Ir2 Li1 Lu1 Sn2 in P6₃/mmc, no. 194 / PBEsol / calculated E_g: 0.00 eV
Tl4HfTiO6 in Amm2 / HSE06 / calculated E_g: 2.32 eV
ordered Zr₀.₅Ti₀.₅O₂ in I4₁/a, no. 88 / HSE06 / calculated E_g: 4.89 eV [lab value: Zr0.5Ti0.5O2 (alloy, Pbcn): band gap = 3.65 eV (diffuse reflectance at room temperature)]
Cs2AgGaBr4Cl2 in I4/mmm / r2SCAN+rVV10 / calculated E_g: 0.63 eV
Ag2 Be1 O4 Si1 in Pc, no. 7 / HSE06 / calculated E_g: 2.59 eV
GeSi2O6 in C2 / G0W0 with spin-orbit coupling / calculated E_g: 8.60 eV
As1 Be1 Bi1 Mg1 O6 in P2₁/c, no. 14 / HSE06 / calculated E_g: 4.72 eV
Al2 Mg1 Te4 in I4̄2m, no. 121 / HSE06 / calculated E_g: 2.28 eV
Li1 S2 Sc1 in P6₃mc, no. 186 / GW (G0W0 from r2SCAN) / calculated E_g: 3.64 eV
Al11 B1 Ge4 Mg4 N20 in P1, no. 1 / r2SCAN / calculated E_g: 4.11 eV
Ag1 Ca2 H6 Re1 in Fm3̄m, no. 225 / r2SCAN / calculated E_g: 1.10 eV
Cl6 Ge1 Tl2 in Fm3̄m, no. 225, start: r²SCAN / GW (G0W0 from r2SCAN) / calculated E_g: 3.98 eV
Be2 Ga4 Ge1 O14 Sn2 in P1, no. 1 / HSE06 / calculated E_g: 4.30 eV
silicon carbide in P6₃, no. 173 / HSE06 / calculated E_g: 3.42 eV [lab value: SiC (phase not stated): band gap = 2.9 eV]
O6 S1 Zn7 in P6₃, no. 173 / an optimally tuned hybrid with spin-orbit coupling / calculated E_g: 3.57 eV
Ti3Sn2O10 in Cmm2 / HSE06 / calculated E_g: 3.46 eV
Bi1 Cd2 I4 Sb1 in P2/m, no. 10 / HSE06 / calculated E_g: 1.07 eV
AcCrS3 in Pnma / HSE06 / calculated E_g: 2.01 eV
MgCdZnAsP in P3m1 / HSE06 / calculated E_g: 1.01 eV
Mo2Se3S in P-6m2 / HSE06 / calculated E_g: 0.73 eV
BiTeI in R-3m / HSE06 / calculated E_g: 1.56 eV [lab value: BiTeI (P3m1): optical gap = 0.45 eV (295 K, indirect edge, includes energy of participating phonon, absorption edge)]
Br2 C3 Nb4 in P3̄m1, no. 164 / vdW-DF3-opt2 / calculated E_g: 0.00 eV
RbNbS2 in P-6m2 / HSE06 / calculated E_g: 0.99 eV
ordered Cd₀.₈Zn₀.₂S in I4̄, no. 82 / G0W0 with spin-orbit coupling / calculated E_g: 2.52 eV
Al2 Ge1 Se4 in C2, no. 5 / DD-r2SCANH with spin-orbit coupling / calculated E_g: 1.84 eV
Li2GeSe3 in Imm2 / DD-r2SCANH with spin-orbit coupling / calculated E_g: 2.01 eV
Sb4Te2Se in R-3m / HSE06 (remark: without spin-orbit coupling) / calculated E_g: 0.00 eV
Ba2 Bi1 Ga1 O6 in Fm3̄m, no. 225 / HSE06 / calculated E_g: 0.31 eV
Ru8 Te19 Zn3 in Cmc2₁, no. 36 / HSE06 / calculated E_g: 0.60 eV
La2TiNbO3N3 in P21 / HSE06 / calculated E_g: 2.22 eV
cadmium diarsenide in I4₁22, no. 98 / an optimally tuned hybrid with spin-orbit coupling / calculated E_g: 0.90 eV [lab value: band gap = 1.0 eV (tetragonal)]
carbon disulfide in I4̄2d, no. 122 / HSE06 / calculated E_g: 2.44 eV